{"compound": "Mg2LaBiO6", "space_group": "R3", "method": "DFT (r2SCAN)", "atomic volume [Å³ per atom]": 12.6}
{"compound": "C4H12Si", "space_group": "Pnma", "system": "at 6 GPa", "method": "DFT (LDA)", "calculated direct band gap [eV]": 6.234}
{"compound": "Ti4NbW3Cu4", "space_group": "P-1, triclinic", "method": "DFT-PBEsol", "atomic volume [Å³ per atom]": 14.5}
{"compound": "double perovskite LiLa2TaO6", "system": "[100], [010] shear strain component = +2.4%", "method": "DD-RSH-CAM", "calculated direct band gap [eV]": 6.968}
{"compound": "36H-silicon carbide", "system": "(0001) biaxial strain, ε = +0.5%", "method": "PET-OMAD-S+D3(BJ) (machine-learned potential)", "atomic volume [Å³ per atom]": 10.3, "measured": "unstrained SiC (P3m1): volume = 10.33 Å³/atom (diffraction)"}
{"compound": "Ca2Cu3PdGe2P2", "space_group": "C2", "system": "+1.6% biaxial strain in the (001) plane", "method": "DFT-PBEsol", "DOS within ~0.2 eV of EF [states/eV per atom]": 0.261, "elastic strain energy [meV/atom]": 3.889, "average of the two in-plane principal stresses (tension taken as positive) [GPa]": 2.473}
{"compound": "VMo8", "space_group": "I4/mmm, tetragonal", "method": "BEEF-vdW", "DOS within ~0.2 eV of EF [states/eV per atom]": 0.580}
{"compound": "MnCr6Al6", "space_group": "Immm, orthorhombic", "method": "DFT (LDA)", "DOS within ~0.4 eV of EF [states/eV per atom]": 0.887, "maximum spin magnetic moment on a single atom [μ_B]": 3.057}
{"compound": "Ta7Ru", "space_group": "I4/mmm", "method": "r2SCAN-L", "DOS within ~0.2 eV of EF [states/eV per atom]": 0.886}
{"compound": "C5H12Cl2N4OZn", "space_group": "P-1", "system": "at 1.5 GPa", "method": "optB88-vdW+U", "harmonic mean of the directional hole effective masses [m_0]": 4.239}
{"compound": "ordered NiGe0.5Si0.5", "space_group": "P4/nmm, tetragonal", "system": "(001) biaxial strain, ε = -3%", "method": "DFT (r2SCAN)", "average of the two in-plane principal stresses (tension taken as positive) [GPa]": -8.905}
{"compound": "LaScO3", "space_group": "Imma", "method": "DFT-PBEsol", "formation enthalpy [eV/atom]": -3.63}
{"compound": "C8H28F6N2O4V2", "space_group": "P-1, triclinic", "method": "DFT (LDA)", "maximum spin magnetic moment on a single atom [μ_B]": 0.960}
{"compound": "Se2S", "space_group": "P21", "system": "-1.2% biaxial strain in the (001) plane", "method": "rev-vdW-DF2", "remark": "doubtful: it relaxed to a cell whose proportions differ from the given one's by over 8%", "calculated direct band gap [eV]": 1.271}
{"compound": "Cu5Zn2Ga", "space_group": "I4/mmm, tetragonal", "method": "DFT (r2SCAN)", "lattice parameter a [Å]": 3.768, "cell length c [Å]": 13.90, "D_calc [g/cm3]": 8.721, "average distance from each atom to its closest neighbor [Å]": 2.552, "shortest Zn nearest-neighbour distance [Å]": 2.551, "largest Zn–ligand distance in the first coordination shell [Å]": 2.665}
{"compound": "NiCu6", "space_group": "C2/m, monoclinic", "system": "+0.75% [010] uniaxial strain", "method": "hybrid DFT (HSE06)", "DOS within ~0.2 eV of EF [states/eV per atom]": 0.270, "elastic strain energy [meV/atom]": 0.135, "uniaxial stress (tension positive) [GPa]": 0.655}
{"compound": "FePdB2", "space_group": "Imma", "system": "spins alternating (110) planes", "method": "DFT (r2SCAN)", "remark": "doubtful: it includes the strain energy of another functional's geometry", "energy relative to the ferromagnetically initialized state [meV per Fe atom]": -45.22}
{"compound": "RbMnCl3", "space_group": "Pm-3m", "method": "HSE06+BSE", "electron–hole binding energy of the lowest direct excitonic state [eV]": 1.075, "EX (lowest bright state) [eV]": 4.497, "refractive index n at 589 nm with electron-hole interaction": 1.803, "measured": "RbMnCl3 (hexagonal, P63/mmc): refractive index = 1.696 (at 546.1 nm, in the basal plane)"}
{"compound": "Sc3Ga2Al2N7", "space_group": "R3m, rhombohedral", "system": "+1.2% [11-20] uniaxial strain", "method": "r2SCAN+D3(BJ)-ATM", "harmonic mean of the directional hole effective masses [m_0]": 0.584, "elastic strain energy [meV/atom]": 1.711, "uniaxial stress (tension positive) [GPa]": 4.583}
{"compound": "CaGe2S3", "space_group": "P-3m1, trigonal", "method": "SevenNet-0 (machine-learned potential)", "formation enthalpy [eV/atom]": -0.77}
{"compound": "Sr4CdS5", "space_group": "I4/mmm, tetragonal", "method": "DFT-PBEsol", "remark": "without LO-TO splitting", "highest-frequency Γ mode without LO–TO splitting [cm-1]": 320}
{"compound": "Y3As2Bi", "space_group": "P-3m1, trigonal", "system": "P-3m1 chemical order, 33% hetero-pairs", "method": "DFT-PBEsol", "atomic volume [Å³ per atom]": 25.8}
{"compound": "Ti5In", "space_group": "Cmmm", "method": "AM05", "remark": "doubtful: it includes the strain energy of another functional's geometry", "formation enthalpy [eV/atom]": -0.09}
{"compound": "2H-tungsten telluride", "space_group": "P63/mmc, hexagonal", "system": "under an applied pressure of 1 GPa", "method": "DD-RSH-CAM", "median of the optical transition energies [eV]": 3.966}